Calculated properties

| Crystal | Symmetry | System | Functional | Remark | Result | experimental value |
|---|---|---|---|---|---|---|
| Ni2PbAs | Pnma, orthorhombic | - | PBE | - | volume per atom 16.6 A^3/atom | - |
| InGaS2 | - | sheet | PBE | - | mean nearest-neighbour (NN) spacing 2.398 Å; thickness excluding van der Waals radii 4.982 Å; a 3.757 Å; unit cell dimension b 6.548 Å; ⟨d⟩ from the S site to its 3 NNs 2.459 Å | - |
| PdPt | Imma | - | EAM (force field) | - | ΔE relative to the R-3m configuration 7.480 meV per atom | - |
| W2MoGeSi5 | Cm, monoclinic | - | PBE | - | shortest bond length from Si to its first coordination sphere 2.595 Å; distance from silicon to the furthest atom in its first coordination sphere 2.711 Å | - |
| lead zirconate | Amm2, orthorhombic | - | LDA | - | volume per atom 14.1 A^3/atom | volume 14.36 Å³/atom (diffraction) |
| mercury telluride | P3_221, trigonal | - | PET-MAD-S 1.6+D3(BJ) (machine-learned potential) | - | bulk modulus K 21 GPa | HgTe (4-coordinated): bulk modulus 42.3 GPa |
| Mn2Ru3Si3 | Pbam, orthorhombic | - | PBE | - | a 5.307 Å; unit cell dimension b 9.951 Å; lattice constant c 3.885 Å | - |
| CdSnSe2 | R-3m | - | PBE | - | density ρ 6.260 g/cm³; mean nearest-neighbour (NN) spacing 2.926 Å; a 4.200 Å; lattice constant c 20.27 Å; ⟨d⟩ from the Cd site to its 6 NNs 2.895 Å | - |
| Ta2NbN3 | P-6, hexagonal | (10-10)-plane biaxial strain: -2.25%, cell clamped out of plane | PBE | - | E_strained − E_unstrained 28.36 meV per atom; avg. in-plane stress (+ = tension) -18.11 GPa | - |
| delta-MoN | P63mc | +1.5% biaxial strain in the (0001) plane, other dimensions held | r2SCAN | - | mean nearest-neighbour (NN) spacing 2.156 Å; shortest bond length from Mo to its first coordination sphere 2.144 Å; distance from molybdenum to the furthest atom in its first coordination sphere 2.244 Å | - |
| ScB3N4 | C2/m, monoclinic | - | r²SCAN+D3(BJ) | - | volume per atom 10.0 A^3/atom | - |
| CdHgPCl | Pmm2, orthorhombic | - | MACE-MPA-0 (machine-learned potential) | - | volume per atom 29.4 A^3/atom | - |
| arsenic pentaselenide | Fdd2, orthorhombic | keeping the P2Se5 lattice | PBE+D3(BJ) | - | calculated energy band gap 0.44 eV | - |
| WS3 | P6/mmm | - | LDA | doubtful: it includes the strain energy of another functional's geometry | total-energy difference E − E_P4/nmm -6.02 meV per atom | - |
| chalcopyrite silver gallium sulfide | I-42d, tetragonal | (001)-plane biaxial strain: +2%, cell clamped out of plane | LDA | - | mean nearest-neighbour (NN) spacing 2.361 Å; shortest bond length from Ga to its first coordination sphere 2.312 Å; distance from gallium to the furthest atom in its first coordination sphere 2.312 Å | - |
| AgCuCl2 | P3m1, trigonal | (0001) biaxial strain, ε = +3.6% | AM05 | without LO-TO splitting | maximum zone-center phonon frequency (no LO-TO splitting) 233 cm⁻¹ | - |
| WMoTe4 | P-6m2, hexagonal | (0001)-plane biaxial strain: +1.5%, cell clamped out of plane | GW (G0W0@PBE) | - | calculated energy band gap 1.04 eV | - |
| Ga2Sb2S3Te2Se | - | 2D slab | PBE | - | calculated smallest direct gap 0.729 eV | - |
| Na2YAuCl6 | Fm-3m, cubic | - | WC | - | electron effective mass m* 0.38 m_0 | - |
| MoVS4 | P-6m2, hexagonal | - | optB88-vdW | - | density of states within about 0.2 eV of the Fermi energy 0.330 states/eV per atom; spin polarisation near the Fermi level -37.33 %; maximum local spin moment 0.687 μ_B | - |
| rhombohedral bismuth ferrite | - | 2.5 GPa | HSE06 | - | calculated smallest direct gap 3.473 eV; maximum local spin moment 3.902 μ_B | BiFeO3 (rhombohedrally distorted perovskite, R3c) at ambient pressure: ordered moment 4.11 μB (single crystal, for Fe) |
| MgCd2PAs | P3m1, trigonal | - | PBE0@PBE | doubtful: the step to a band edge, which was taken from another method's bands, may not hold here | calculated energy band gap 1.32 eV | - |
| InBAsSb | R3m, rhombohedral | - | LDA | doubtful: the gap is so narrow that the bands may be inverted | electron effective mass m* 0.31 m_0 | - |
| Sn5C4Ge | P3m1, trigonal | - | r²SCAN+rVV10 | - | E_f 0.72 eV per atom | - |